DFT results

When neutral indium on the calcium site (InCa) in Ca6InO8 in Fm-3m (30-atom simulation cell) is calculated with HSE06, the DOS near EF (about ±0.4 eV) is 0.298 states/eV per atom.
We ran HSE06 on the (110) surface of Sc5Ir4Ga in P4/mmm (6.8 Å film) and found that its calculated energy gap is 0.00 eV.
We ran r2SCAN+D3(BJ) on Ru substituting for Pt in 1T-PtS2 in P-3m1 (1 in 9) (remark: doubtful: the moment doesn't fit the electron count, so bands are partly filled on this k-mesh) and found that its total magnetization of the cell is 1.376 μ_B and its maximum local spin moment is 0.620 μ_B.
When a B11 TiAu(100) slab (9.9 Å thick film) is calculated with HSE06, the DOS near EF (about ±0.2 eV) is 0.521 states/eV per atom.
When HfPt9Sn2 in P4/mmm is calculated with PBEsol, the DOS near EF (about ±0.4 eV) is 0.312 states/eV per atom.
When a MoIr(110) slab in P4/mmm (7.7 Å thick film) is calculated with r2SCAN, the WF is 4.71 eV.
When IrRhGe4 in I41/amd is calculated with r2SCAN+SOC, the atomic volume is 17.1 Å^3/atom.
We ran PBEsol on neutral gold on the indium site (AuIn) (site 1 of 2) in Zr4AuIn3 in P4/mmm (32-atom simulation cell) and found that its DOS near EF (about ±0.4 eV) is 0.720 states/eV per atom.
We ran r2SCAN on a tantalum-on-lanthanum substitution (TaLa) in T′-lanthanum copper oxide (substituted fraction x = 1/10) and found that its substitution energy is 0.07 eV.
When a neutral titanium interstitial (Ti_i) in Ti3InN2 in P63/mmc (48-atom simulation cell) is calculated with r2SCAN, the DOS near EF (about ±0.4 eV) is 0.510 states/eV per atom.
We ran PET-OMat-S (machine-learned potential) on Fe4CoNiSn6 in Immm and found that its VRH shear modulus G is 39.01 GPa, its Young's modulus (Voigt–Reuss–Hill average) is 102.3 GPa, its highest phonon frequency at q = 0 for the cell used in the calculation is 251.3 cm-1, its alloy formation enthalpy from the Cmmm parent compounds Fe2CoSn3 and Fe2NiSn3 is 0.691 meV atom⁻¹, its VRH Poisson's ratio is 0.312 and its longitudinal sound velocity vl (polycrystalline) is 4.164 km/s.
When HfTiZr2Se2O10 in Cm is calculated with r2SCAN+D3(BJ), the alloy formation enthalpy from the Pm parent compounds HfZrSeO5 and TiZrSeO5 is -3.310 meV atom⁻¹.
We ran r2SCAN+rVV10 on an YCo4Sn6(001) slab in I-42m (9.3 Å thick film) and found that its WF is 4.79 eV.
We ran r2SCAN on Cr3Si-type Ta3Pt and found that its DOS near EF (about ±0.4 eV) is 0.954 states/eV per atom.
When bulk Ge0.8Si0.2 (alloy, Fd-3m) is measured, the band gap is 0.86 eV (single crystal). We ran HSE06@PBE on an ordered Ge0.8Si0.2(100) slab in C2/m (5.7 Å layer with hydrogen surface passivation) and found that its calculated energy gap is 2.47 eV.
When Mg4PdAg2 in R-3m is calculated with rev-vdW-DF2, the DOS near EF (about ±0.4 eV) is 0.315 states/eV per atom.
When Zn substituting for Hg (site 1 of 2) in MgCd3Hg2Te6 in P1 (1 in 4) is calculated with PBEsol, the calculated largest spacing between adjacent energy levels near the Fermi level is 0.333 eV and the calculated gap between the highest occupied and lowest unoccupied levels is 0.333 eV.
We ran LDA on Ta4Mo5 in Fmmm (remark: doubtful: it includes the strain energy of another functional's geometry) and found that its heat of formation is -0.13 eV atom⁻¹.
When a ZrPd2Si2(010) slab in Cmc21 (22.4 Å thick film) is calculated with r2SCAN, the WF is 4.36 eV.
We ran r2SCAN+SOC on a Ti2NbCN2(110) slab in I4mm (6.4 Å thick film) and found that its WF is 2.98 eV.
When Pb4CdS5 in Immm is calculated with PET-MAD-S 1.6 (machine-learned potential), the minimum optical phonon frequency ω_min at the Γ point (imaginary modes negative) is -46.37 cm-1.
We ran HSE03 on the neutral selenium vacancy (VSe) (site 2 of 3) in Hf4SSe3Te4 in Pm (24-atom simulation cell) and found that its DOS near EF (about ±0.4 eV) is 0.261 states/eV per atom.
When CaIn2Ir4Sn4 in I-42m is calculated with HSE06 (remark: doubtful: it includes the strain energy of another functional's geometry), the heat of formation is -0.54 eV atom⁻¹.
We ran r2SCAN on an UPS(100) slab in P4/nmm (5.6 Å thick film) and found that its DOS near EF (about ±0.2 eV) is 0.759 states/eV per atom, its spin polarization near EF is 99.71 % and its maximum local spin moment is 2.415 μ_B.
When a tantalum-on-zirconium substitution (TaZr) in ZrTiIr2Co2Zn2 in P-4m2 (substituted fraction x = 1/4) is calculated with r2SCAN, the DOS near EF (about ±0.4 eV) is 0.449 states/eV per atom.
We ran LDA on AlGaGe2Se2 in P2/m and found that its calculated energy gap is 0.50 eV.
We ran PBEsol on an ordered Zr0.5Ti0.5O2(010) slab in P2/c (5.1 Å thick film) and found that its electron affinity is 4.32 eV.
We ran r2SCAN on a scandium-on-gadolinium substitution (ScGd) in M'-gadolinium orthotantalate (substituted fraction x = 1/4) and found that its total magnetization of the cell is 21 μ_B and its maximum local spin moment is 6.749 μ_B.
When Fe2NiGa in I4/mmm is calculated with PBEsol, the calculated energy gap is 0.00 eV.
When Y2C (R-3m) is measured, the work function is 2.9 eV (polycrystal, photoelectron spectroscopy). When an anti-CdCl2-type yttrium hypocarbide(11-20) slab (8.9 Å thick film) is calculated with PBEsol, the WF is 2.76 eV.
We ran HSE12s on Fe5Si in P-3m1 and found that its calculated energy gap is 0.00 eV.
We ran r2SCAN on a MoSi3C4(010) slab in Cm (4.6 Å thick film) and found that its WF is 4.85 eV.